| crystal | space group | system | method | remark | result | lab value |
|---|---|---|---|---|---|---|
| tetragonal MgPd2Pt5 (100) | I4/mmm | film 9.7 angstroms in thickness | r²SCAN | - | surface energy 2.0 J m⁻² | - |
| orthorhombic HgSe4Zn3 | Pmn2_1 | Cd-for-Zn substitution (site 2 of 2), 4.17% Cd doping | HSE06 | - | theoretical maximum gap around the Fermi energy 1.585 eV; theoretical energy of the lowest unoccupied state relative to the highest occupied state 1.585 eV | - |
| orthorhombic Au2CaZn5 (010) | Immm | film 11.1 angstroms in thickness | HSE06 | - | N(E) within ~0.2 eV of E_F 0.330 states/eV per atom | - |
| Mg5Y | R32 | - | LDA | - | N(E) within ~0.4 eV of E_F 0.585 states/eV per atom | - |
| trigonal GaIn5S2Se4 | P3m1 | neutral vacant S site (site 2 of 2), 36-atom cell, μ_i = μ_i(pure element) | r2SCAN+D3(BJ) | - | E_f 2.9 eV | - |
| Nb3Au | Pm-3n | In substituting for Au, 1 in 8 | HSE06 | - | ΔE_sub 0.0 eV | - |
| hexagonal AlCoU | P-62m | - | PBEsol | - | a-axis length 6.442 Å; unit-cell edge length c 3.984 Å | a = 6.677 Å (Fe2P type) |
| monoclinic In3O2Sr7 | P2/m | neutral vacant Sr site (site 4 of 4), 24-atom simulation cell | r²SCAN | - | average outward displacement of the defect's nearest neighbors 0.187 Å; greatest distance moved by any host atom 0.458 Å | - |
| Ba2FeTaO6 | Fm-3m | neutral Fe-on-Ta antisite, 40-atom cell | r²SCAN | not the ground state | average outward displacement of the defect's nearest neighbors -0.049 Å; greatest distance moved by any host atom 0.057 Å | - |
| Cr2Rh5 | - | (001)-oriented film, ~10 Å slab cut parallel to {11-23} of the hexagonal parent structure, with Au occupying the outermost Rh sites | rev-vdW-DF2 | doubtful | total magnetic moment per atom 0.2 μB/atom | - |
| monoclinic CdMg2S6Zn3 | Cm | - | r2SCAN+D4 | - | theoretical maximum gap around the Fermi energy 2.709 eV; theoretical energy of the lowest unoccupied state relative to the highest occupied state 2.709 eV | - |
| rhombohedral Ca2Si2SrZn2 (11-20) | R-3m | film 10.4 angstroms in thickness | HSE12s | - | work function φ 3.3 eV | - |
| rhombohedral La3ScSe8Y3 | R-3m | - | r²SCAN | - | a-axis length 8.240 Å; unit-cell edge length c 20.78 Å | - |
| Ba3SnO | Imma | N substituting for O, 1 in 6 | MACE-MPA-0 (machine-learned potential) | - | ΔE_sub 4.1 eV | - |
| KRb2Ag3O6 | P2/m | - | PBEsol | - | Voigt–Reuss–Hill shear modulus 21.90 GPa; E_Hill 57.16 GPa; largest normal-mode wavenumber at the simulation cell's Brillouin-zone center 571.4 1/cm; formation energy referenced to the Pmmm phases of RbAgO2 and KAgO2 1.961 meV per atom; Poisson's ratio (Voigt–Reuss–Hill average) 0.305; aggregate compressional wave velocity V_P 3.856 km/s | - |
| LaCoC2 | Amm2 | - | r2SCAN+rVV10 | - | formation energy per atom -0.3 eV/atom | - |
| Hf7TiC8 | P4/mmm | neutral Hf vacancy (site 4 of 4), 32-atom cell | PBEsol | - | N(E) within ~0.4 eV of E_F 0.243 states/eV per atom | - |
| rhombohedral Cr3Nb2Si | R-3m | neutral antisite Cr on the Si sublattice, 24-atom simulation cell | r²SCAN | - | average outward displacement of the defect's nearest neighbors -0.016 Å; greatest distance moved by any host atom 0.022 Å | - |
| monoclinic As4La3Pd4Sr | C2/m | - | r²SCAN | - | bulk modulus B 91 GPa | - |
| In2Te | P-3m1 | (0001) surface, 16.6 Å film | r2SCAN+SOC | - | N(E) within ~0.2 eV of E_F 0.348 states/eV per atom | - |
| orthorhombic AlBi8Pt7Yb8 | Fmm2 | near configuration | MACE-MPA-0 (machine-learned potential) | - | pair interaction energy (negative = attractive) 0.037 eV | - |
| ZnTa2O6 | P42/mnm | Ca substituting for Ta, 1 in 8 | HSE06 | - | theoretical maximum gap around the Fermi energy 2.278 eV; theoretical energy of the lowest unoccupied state relative to the highest occupied state 0.000 eV; total spin moment per cell 2.988 μ_B; largest atomic spin magnetic moment 0.450 μ_B | undoped ZnTa2O6 (Pbcn): band gap = 4.36 eV |
| vacancy-ordered double perovskite cesium hexabromotellurate(IV) | - | - | r²SCAN | - | theoretical E_gap 2.2 eV | optical gap = 1.9 eV (powder, absorption edge) |
| triclinic B2Cd3O14P2Zn3 | P1 | - | optB88-vdW | doubtful: it includes the strain energy of another functional's geometry | formation energy referenced to the Cm phases of Zn3BPO7 and Cd3BPO7 0.085 meV per atom | - |